Simulation summary

## InBi$_2$Sb$_3$Te$_9$ [No. 8], 2D sheet, 1-layer-thick film
PBE+D3(BJ) results
remark: doubtful
electron affinity χ: 4.48 eV

## B2NP [P3m1], (11-20) surface, 7.2 Å film
DFT (PBE) results
electron affinity χ: 3.90 eV

## ZnSiN$_2$ [No. 166], (11$\bar{2}$0)-oriented surface, 7.1 Å thick layer
DFT (PBEsol) results
electron affinity χ: 4.34 eV

## SnGeSe$_2$ [No. 36], (110)-oriented surface, 12.5 Å thick layer
HSE06@PBE results
electron affinity χ: 3.45 eV

## M'-type TaYO$_4$, (010)-oriented surface, 11.1 Å thick layer
DFT (PBE) results
electron affinity χ: 3.33 eV

## TiO$_2$ [No. 154], (10$\bar{1}$1)-oriented surface, 7.8 Å thick layer
DFT (PBEsol) results
electron affinity χ: 4.50 eV
observed: TiO2 (phase not stated): electron affinity 3.9 eV

## β-Si3N4 [P63/m], (0001) surface, 7.3 Å film
DFT (PBE) results
electron affinity χ: 3.85 eV
observed: Si3N4 (amorphous): electron affinity 2.1 eV

## 4H-SnSe$_2$, 2D sheet, number of layers: 2
PBE+D3(BJ) results
electron affinity χ: 5.26 eV
observed: SnSe2 (P-3m1): electron affinity 5.18 eV (n-type)

## wurtzite GaN [No. 186], (10$\bar{1}$0)-oriented surface, 8.4 Å thick layer
DFT (PBE) results
electron affinity χ: 4.17 eV
observed: electron affinity 4.06 eV ((10-10) face, scanning tunnelling spectroscopy in vacuum)

## SnSiO4 [Cmmm], (010) surface, 9.7 Å film
DFT (PBEsol) results
electron affinity χ: 5.66 eV

## Ga$_3$ScC$_3$ [No. 187], (11$\bar{2}$0)-oriented surface, 8.6 Å thick layer
DFT (PBEsol) results
electron affinity χ: 3.72 eV

## WNbTaS$_6$ [No. 8], 2D sheet, 1-layer-thick film
r2SCAN+rVV10 results
electron affinity χ: 5.81 eV

## In$_2$Sc$_3$N$_5$ [No. 12], (100)-oriented surface, 18.6 Å thick layer
DFT (PBEsol) results
electron affinity χ: 3.56 eV

## beta-Ge$_3$N$_4$, (0001)-oriented surface, 7.7 Å thick layer
DFT (PBEsol) results
electron affinity χ: 5.24 eV

## GaInN$_2$ [No. 8], (010)-oriented surface, 10.1 Å thick layer
HSE06@PBE results
electron affinity χ: 4.42 eV

## Zn$_2$HgCdS$_4$ [No. 8], (010)-oriented surface, 7.9 Å thick layer
DFT (r2SCAN) results
electron affinity χ: 4.03 eV

## SnO$_2$ [No. 154], (0001)-oriented surface, 10.6 Å thick layer
DFT (PBE) results
electron affinity χ: 5.72 eV
observed: SnO2 (P42/mnm): electron affinity 4.5 eV

## CsI, (001)-oriented film, around 8 Å in thickness
DFT (PBEsol) results
electron affinity χ: 1.48 eV

## zincblende ZnSe, (110)-oriented surface, 12.0 Å thick layer
DFT (PBE) results
electron affinity χ: 3.90 eV
observed: electron affinity 4.12 eV ((110) face, photoemission ionisation energy minus band gap)

## GaInPAs [No. 156], (11$\bar{2}$0)-oriented surface, 8.1 Å thick layer
HSE06+D3(BJ) results
electron affinity χ: 3.48 eV

## α-cristobalite-like CO$_2$, (001)-oriented surface, 7.1 Å thick layer
DFT (r2SCAN) results
electron affinity χ: 3.31 eV

## Al2BN3 [Cmc21], (100) surface, 4.5 Å film
PBE0@PBE results
electron affinity χ: 2.14 eV

## ZnNaSb, (100)-oriented film, ~11 Å thick, outermost Na replaced by K
hybrid DFT (HSE06) results
electron affinity χ: 2.53 eV

## GaBa$_3$N$_3$ [No. 176], (0001)-oriented surface, 14.2 Å thick layer
vdW-DF-C09 results
electron affinity χ: 1.77 eV

## M'-TaLuO$_4$, (010)-oriented surface, 10.8 Å thick layer
DFT (r2SCAN) results
electron affinity χ: 3.47 eV

## In$_4$Se$_3$S [No. 8], 2D sheet, number of layers: 2
r2SCAN+rVV10 results
remark: doubtful
electron affinity χ: 4.41 eV

## cubic AlN [No. 216], (110)-oriented surface, 7.7 Å thick layer
DFT (PBE) results
electron affinity χ: 3.17 eV
observed: AlN (wurtzite, P63mc): electron affinity 1.9 eV (298 K)

## In3P2Sb [I-4m2], (100) surface, 8.6 Å film
DFT (PBE) results
electron affinity χ: 3.81 eV

## AlGa$_3$P$_2$As$_2$ [No. 8], (010)-oriented surface, 7.9 Å thick layer
revPBE results
electron affinity χ: 4.01 eV

## 4H-SnS$_2$, 2D sheet, number of layers: 3
r2SCAN+D3(BJ) results
electron affinity χ: 5.33 eV
observed: SnS2 (P-3m1): electron affinity 4.16 eV (single crystal, 300 K, slight surface contamination, possible band bending, XPS and IPES)

## GaAlP$_2$ [No. 156], (11$\bar{2}$0)-oriented surface, 5.8 Å thick layer
DFT (PBE) results
electron affinity χ: 4.51 eV

## rocksalt AgCl, (001)-oriented surface, 8.2 Å thick layer
DFT (r2SCAN) results
electron affinity χ: 3.92 eV
observed: AgCl (Fm-3m): electron affinity 3 eV